Calculated properties

When ZrSiC2 (P63mc) (+0.75% biaxial strain in the (0001) plane) is calculated with DFT (PBE), the mean electron effective mass is 0.50 electron masses.
We ran r²SCAN+D3(BJ) on hexagonal PF₅ (No. 194) (remark: doubtful) and found that its lattice constant a is 5.380 Å and its lattice constant c is 5.937 Å. Experiment gives PF5 (P63/mmc) a = 5.563, c = 6.176 Å (hexagonal, frozen solid).
We ran PET-MAD-S 1.6 (machine-learned potential) on hexagonal CaAl₂ (No. 191) (initial structure: P6/mmm) and found that its elastic constant C44 is 45.76 GPa, its Poisson's ratio (Hill average) is 0.176, its longitudinal speed of sound in a polycrystal is 6.539 km/s, its transverse speed of sound in a polycrystal is 4.101 km/s and its elastic Debye temperature is 476.6 K.
We ran DFT (PBEsol) on AgAu2Sn (Pmm2) (+3.6% uniaxial strain along [010]) and found that its density of states within about 0.2 eV of the Fermi level is 0.284 states/eV per atom.
When Ba2CrFeO5 (Cc) is calculated with PBE+U, the largest spin moment on one atom is 4.160 μB.
When ScAlN2 (R-3m) is calculated with PET-OMat-S+D3(BJ) (machine-learned potential), the volume is 9.7 Å³ per atom.
We ran DFT (PBE) on tetragonal ordered Zr₀.₅Ti₀.₅O₂ (No. 115) and found that its calculated band gap is 2.39 eV. Experimentally, Zr0.5Ti0.5O2 (alloy, Pbcn) has a band gap of 3.65 eV (diffuse reflectance at room temperature).
When tetragonal YMo₄N₅ (No. 123) (-3% [001] uniaxial strain) is calculated with DFT (PBEsol), the lattice constant a is 7.411 Å, the lattice constant c is 3.175 Å, the density is 5.168 g/cm³, the mean distance to the nearest neighbour is 1.924 Å, the shortest distance from Mo to its first shell of neighbours is 1.875 Å and the longest distance from Mo to its first shell of neighbours is 1.941 Å.